DFT results

V4AlTe8 [F-43m, no. 216] by PBEsol → magnetic moment per atom 0.5 μB per atom
Mn2CoO3 [Immm, no. 71] by PBEsol → magnetic moment per atom 1.9 μB per atom
GdMoC2 [Pnma, no. 62] by PBE+U → magnetic moment per atom 0.0 μB per atom
Ba2Co2Pd3Al4 [Cmce, no. 64] by PBE → magnetic moment per atom 0.0 μB per atom
VMo2S6, sheet by PBE → magnetic moment per atom 0.0 μB per atom
calcite-type VBO3 by optB88-vdW → magnetic moment per atom 0.4 μB per atom; vs experiment: saturation moment per atom = 0.362 μB (single crystal, static magnetisation)
K6PbNiO5 [P-1, no. 2] by PBE+U → magnetic moment per atom 0.2 μB per atom
rhombohedral BiFeO3 [R3c] by r2SCAN (remark: not the ground state) → magnetic moment per atom 1.0 μB per atom; vs experiment: BiFeO3 (perovskite): saturation moment per atom = 0.01 μB (in a saturating field, 5 K, weak ferromagnetism of canted antiferromagnet, epitaxial film, SQUID magnetometry)
Mn3Fe3Sn2N2 [P-4m2, no. 115], +0.8% equibiaxial strain in (100) by PBE → magnetic moment per atom 1.1 μB per atom
As2FeAlO6 [R3m, no. 160] by PBE → magnetic moment per atom 0.5 μB per atom
HfCr2Ta3N6 [Pmm2] by r2SCAN → magnetic moment per atom 0.5 μB per atom
CuCl2, 2D sheet, ΔL/L_0 = +3% along the in-plane direction orthogonal to a shortest lattice vector, other dimensions clamped by WC (remark: doubtful) → magnetic moment per atom 0.0 μB per atom